DFT results

Formula, Symmetry, Case, Method, Remark, Result, measured
Ti8LiPdZn2, I4/mmm, -, PET-OMAD-S (machine-learned potential), -, elastic tensor component C44 75.36 GPa; Poisson's ratio νH in the Hill approximation 0.351; longitudinal wave velocity of the polycrystalline aggregate 5.276 km/s; transverse sound velocity vt of the polycrystalline aggregate 2.527 km/s; ΘD (elastic) 338.2 K, -
orthorhombic Ag₅Cu₃, Amm2, -, r2SCAN meta-GGA, -, D(E) averaged from about 0.2 eV below to about 0.2 eV above EF 0.257 states/eV per atom, -
Nb2RuCo3, R-3m, -, PBEsol+DMFT, -, calculated electronic band gap 0.0 eV, -
Hf3Si2O10, R-3m, -, DFT (PBEsol), -, ΔHf -2.8 eV/atom, -
monoclinic CoAgNi₄Al₈, P2/m, -, MACE-MPA-0 (machine-learned potential), -, cell volume per atom 14 A^3/atom, -
hexagonal Mo₃Ir₂Ni, P6̄m2, -, r2SCAN meta-GGA, -, density 14.17 g cm⁻³; nearest-neighbor distance averaged over all atoms 2.680 Å; lattice parameter a 2.746 Å; length of lattice vector c 13.12 Å; average nearest-neighbor distance at the 12-coordinate Ir site 2.744 Å, -
rhombohedral Sr₃Sb₂O₈, R3̄m, -, PBE0, -, "calculated direct gap Eg,dir 5.179 eV", -
La2FeScSe6, Fm-3m, at 1 GPa, DFT (PBEsol), -, cell volume per atom 23 A^3/atom, -
trigonal Ti₂PdNi₃Al₂, P3m1, "+2% [11̄00] uniaxial strain, lateral dimensions fixed", DFT (PBEsol), -, D(E) averaged from about 0.2 eV below to about 0.2 eV above EF 0.723 states/eV per atom; strain energy 4.225 meV atom⁻¹; uniaxial normal stress (compression negative) 5.094 GPa, -
trigonal In₂SeS, P3̄m1, -, PET-OMAD-S+D3(BJ) (machine-learned potential), -, compression modulus 38 GPa, -
BaPb5, P6/mmm, -, r2SCAN meta-GGA, -, density 9.737 g cm⁻³; nearest-neighbor distance averaged over all atoms 3.329 Å; lattice parameter a 5.634 Å; length of lattice vector c 7.279 Å; average distance from the Pb site to its first coordination shell 3.416 Å, -
cubic Ag₄ZnCdO₈, F4̄3m, -, SevenNet-l3i5 (machine-learned potential), -, ΔHf -0.2 eV/atom, -
tetragonal Mg₂Sc₂Co, I4/mmm, -, PBEsol+DMFT, -, long-time d-shell moment in the paramagnet (maximum over sites) 0.411 μB; maximum instantaneous local moment of a d shell 1.450 μB; quasiparticle mass enhancement 1.349, -
trigonal SrCoGaO₆, P312, constrained to the SrIrGaO₆ lattice, DFT (PBEsol), -, D(E) averaged from about 0.2 eV below to about 0.2 eV above EF 0.709 states/eV per atom; spin polarization near the Fermi level -99.98 %; largest local magnetic moment (spin contribution) 1.354 μB, -
orthorhombic Mo₃Pt₅, Pmm2, -, HISS, -, calculated electronic band gap 0.0 eV, -
orthorhombic Ba₃Sn₂O₇, Cmmm, under biaxial strain of -1.6% in the (100) plane, rigid-ion Morse (force field), doubtful: it relaxed to a cell whose proportions differ from the given one's by over 8%, cell volume per atom 15 A^3/atom, -
tetragonal Ag₉Cu, P4/m, -, TPSS, -, D(E) averaged from about 0.2 eV below to about 0.2 eV above EF 0.268 states/eV per atom, -
Rh2O3(II)-type indium(III) oxide, -, under +1.2% shear between [001] and [010], r2SCAN meta-GGA, -, strain energy 0.360 meV atom⁻¹; shear stress 0.765 GPa, -
orthorhombic copper cadmium germanium sulfide, Aem2, -, HSE06 hybrid DFT, -, total energy with respect to the I4̄2m-ordered phase 23.42 meV atom⁻¹, -
monoclinic Ge₂H₄O₂SSe, Pc, -, r2SCAN+rVV10, -, harmonic mean of the directional hole effective masses 1.219 m_0, -
monoclinic silicon tetrafluoride, C2/c, -, HSE06+D3, -, cell volume per atom 15 A^3/atom, SiF4 (I-43m): volume = 15.83 Å³/atom (diffraction)
rhombohedral In₂PbFeCl₆, R3̄, -1.6% axial strain in the [112̄0] direction, DFT (PBEsol), -, spin polarization near the Fermi level -100 %; largest local magnetic moment (spin contribution) 3.411 μB; strain energy 0.319 meV atom⁻¹; uniaxial normal stress (compression negative) -0.257 GPa, -
Mg2Fe3Ga, R-3m, -, BLYP, doubtful: it includes the strain energy of another functional's geometry, ΔHf 0.0 eV/atom, -
cubic LaFe₃O₄, Pm3̄n, constrained to the LaAg₃O₄ lattice, TM, -, magnetization M 1.4 μ_B/atom, -